Computed values

Mn₂MoGa in #225 by PBEsol → maximum atomic magnetic moment μ_max 0.60 Bohr magnetons, magnetization 0.23 T, Fermi-level spin polarization magnitude 80 %, energy of the lowest non-ferromagnetic order relative to the ferromagnetic state 20 meV per magnetic atom
MnIn₂CrO₇ in #12 by r2SCAN+U → maximum atomic magnetic moment μ_max 2.71 Bohr magnetons, magnetization 0.50 T, energy of the lowest non-ferromagnetic order relative to the ferromagnetic state 13 meV per magnetic atom
brucite-type cobaltous hydroxide by HSE06 → maximum atomic magnetic moment μ_max 2.65 Bohr magnetons, magnetization 0.00 T, energy of the lowest non-ferromagnetic order relative to the ferromagnetic state 1 meV per magnetic atom
LaFe₄Al₈ in #139 by r²SCAN → maximum atomic magnetic moment μ_max 2.22 Bohr magnetons, magnetization 0.00 T, Fermi-level spin polarization magnitude 0.0 %, energy of the lowest non-ferromagnetic order relative to the ferromagnetic state -6 meV per magnetic atom
gadolinium oxyhydride (GdHO) in #216 by PBE → maximum atomic magnetic moment μ_max 6.79 Bohr magnetons, magnetization 0.00 T, energy of the lowest non-ferromagnetic order relative to the ferromagnetic state -10 meV per magnetic atom
strontium iron niobate (Sr₂FeNbO₆) in #225 by r²SCAN → maximum atomic magnetic moment μ_max 3.92 Bohr magnetons, magnetization 0.00 T, energy of the lowest non-ferromagnetic order relative to the ferromagnetic state -37 meV per magnetic atom
Cu₂ZnO₃ in #119 by r²SCAN → maximum atomic magnetic moment μ_max 0.60 Bohr magnetons
Re₂OBr₄Cl₂ in #12 by r2SCAN+rVV10 → maximum atomic magnetic moment μ_max 0.38 Bohr magnetons, magnetization 0.00 T, energy of the lowest non-ferromagnetic order relative to the ferromagnetic state -36.5 meV per magnetic atom
CuMnSeI in #9 by r²SCAN → maximum atomic magnetic moment μ_max 4.22 Bohr magnetons, magnetization 0.00 T, energy of the lowest non-ferromagnetic order relative to the ferromagnetic state -67 meV per magnetic atom
MnFe₃B in #57 by r²SCAN → maximum atomic magnetic moment μ_max 3.04 Bohr magnetons, magnetization 2.31 T, Fermi-level spin polarization magnitude 24 %, energy of the lowest non-ferromagnetic order relative to the ferromagnetic state 89 meV per magnetic atom
CeIrSi in #62 by r²SCAN → maximum atomic magnetic moment μ_max 0.57 Bohr magnetons, magnetization 0.16 T, Fermi-level spin polarization magnitude 41 %, energy of the lowest non-ferromagnetic order relative to the ferromagnetic state 7 meV per magnetic atom
Co₃V₂O₇(OH)₂ in #164 by r2SCAN+U (remark: the magnetic order is undecided) → maximum atomic magnetic moment μ_max 2.58 Bohr magnetons, magnetization 0.48 T, energy of the lowest non-ferromagnetic order relative to the ferromagnetic state 0.0 meV per magnetic atom
Cr₅V₃O₁₆ in #1 by r2SCAN+U → maximum atomic magnetic moment μ_max 2.27 Bohr magnetons, magnetization 0.65 T, Fermi-level spin polarization magnitude 100 %, energy of the lowest non-ferromagnetic order relative to the ferromagnetic state 13 meV per magnetic atom
Ni₂F₅ in #2 by r2SCAN+U → maximum atomic magnetic moment μ_max 1.72 Bohr magnetons, magnetization 0.45 T, energy of the lowest non-ferromagnetic order relative to the ferromagnetic state 3 meV per magnetic atom
Ba₂FeTeO₆ in #139 by r2SCAN+U → maximum atomic magnetic moment μ_max 3.40 Bohr magnetons, magnetization 0.00 T, energy of the lowest non-ferromagnetic order relative to the ferromagnetic state -26 meV per magnetic atom
YMn2Al3 in Cmmm by r²SCAN → maximum atomic magnetic moment μ_max 3.33 Bohr magnetons, magnetization 0.00 T, Fermi-level spin polarization magnitude 0.0 %, energy of the lowest non-ferromagnetic order relative to the ferromagnetic state -73 meV per magnetic atom
Ba₂LuPuO₆ in #12 by r²SCAN → maximum atomic magnetic moment μ_max 2.74 Bohr magnetons, magnetization 0.00 T, energy of the lowest non-ferromagnetic order relative to the ferromagnetic state -2 meV per magnetic atom
NpCoGa₅ in #123 by r²SCAN → maximum atomic magnetic moment μ_max 3.46 Bohr magnetons, magnetization 0.00 T, Fermi-level spin polarization magnitude 0.0 %, energy of the lowest non-ferromagnetic order relative to the ferromagnetic state -150 meV per magnetic atom
CaFe₂SiO₆ in #5 by r²SCAN → maximum atomic magnetic moment μ_max 3.87 Bohr magnetons, magnetization 0.00 T, energy of the lowest non-ferromagnetic order relative to the ferromagnetic state -240 meV per magnetic atom
iron(III) oxide-hydroxide (FeO(OH)) in #19 by r2SCAN+U → maximum atomic magnetic moment μ_max 3.68 Bohr magnetons, magnetization 0.00 T, energy of the lowest non-ferromagnetic order relative to the ferromagnetic state -288 meV per magnetic atom; vs lab value: FeO(OH) (Pnma): ordered moment 3.64 μB (for Fe, at 65 K, by neutron diffraction, on a powder); FeO(OH) (α, goethite, Pnma): saturation magnetisation 0.0025 T (298 K, approximate, weak ferromagnetism of antiferromagnet)
Rb₂NiCrCl₆ in #139 by r2SCAN+U+rVV10 → maximum atomic magnetic moment μ_max 3.44 Bohr magnetons, magnetization 0.00 T, energy of the lowest non-ferromagnetic order relative to the ferromagnetic state -53 meV per magnetic atom
Sr₆Mn₅Re₆O₃₂ in #148 by r2SCAN+U (remark: the magnetic order is undecided) → maximum atomic magnetic moment μ_max 4.16 Bohr magnetons, magnetization 0.08 T, energy of the lowest non-ferromagnetic order relative to the ferromagnetic state -10 meV per magnetic atom
Ca3MnFe2O8 in Pmn21 by r²SCAN → maximum atomic magnetic moment μ_max 3.72 Bohr magnetons, magnetization 0.00 T, energy of the lowest non-ferromagnetic order relative to the ferromagnetic state -115 meV per magnetic atom
Fe₄O(BO₃)₃ in #143 by r2SCAN+U → maximum atomic magnetic moment μ_max 3.97 Bohr magnetons, magnetization 0.06 T, energy of the lowest non-ferromagnetic order relative to the ferromagnetic state -139 meV per magnetic atom
NiMn2VO6 in R3 by r2SCAN+rVV10 (remark: the magnetic order is undecided) → maximum atomic magnetic moment μ_max 3.78 Bohr magnetons, magnetization 0.60 T, energy of the lowest non-ferromagnetic order relative to the ferromagnetic state -36.9 meV per magnetic atom
Cs₂Co₂S₂Cl in #139 by r2SCAN+rVV10 (remark: the magnetic order is undecided) → maximum atomic magnetic moment μ_max 2.21 Bohr magnetons, magnetization 0.00 T, Fermi-level spin polarization magnitude 0.0 %, energy of the lowest non-ferromagnetic order relative to the ferromagnetic state -0.6 meV per magnetic atom
K₂UTcO₆ in #187 by r²SCAN → maximum atomic magnetic moment μ_max 1.34 Bohr magnetons, magnetization 0.00 T, energy of the lowest non-ferromagnetic order relative to the ferromagnetic state -107 meV per magnetic atom
TlBiCu2O4 in Imm2 by r²SCAN → maximum atomic magnetic moment μ_max 0.55 Bohr magnetons, magnetization 0.00 T, energy of the lowest non-ferromagnetic order relative to the ferromagnetic state -71 meV per magnetic atom
TlCu2TiF9 in Cmm2 by r²SCAN → maximum atomic magnetic moment μ_max 0.72 Bohr magnetons, magnetization 0.00 T, energy of the lowest non-ferromagnetic order relative to the ferromagnetic state -86 meV per magnetic atom
Tl3CrBrCl4 in P4/mbm by r2SCAN+U+rVV10 → maximum atomic magnetic moment μ_max 3.38 Bohr magnetons, magnetization 0.00 T, energy of the lowest non-ferromagnetic order relative to the ferromagnetic state -4 meV per magnetic atom
SrMnIrO₆ in #149 by r2SCAN+U → maximum atomic magnetic moment μ_max 2.58 Bohr magnetons, magnetization 0.00 T, energy of the lowest non-ferromagnetic order relative to the ferromagnetic state -116 meV per magnetic atom
ordered W₀.₅Mo₀.₅Cl₂ in #8 by r2SCAN+U+rVV10 → maximum atomic magnetic moment μ_max 2.39 Bohr magnetons, magnetization 0.00 T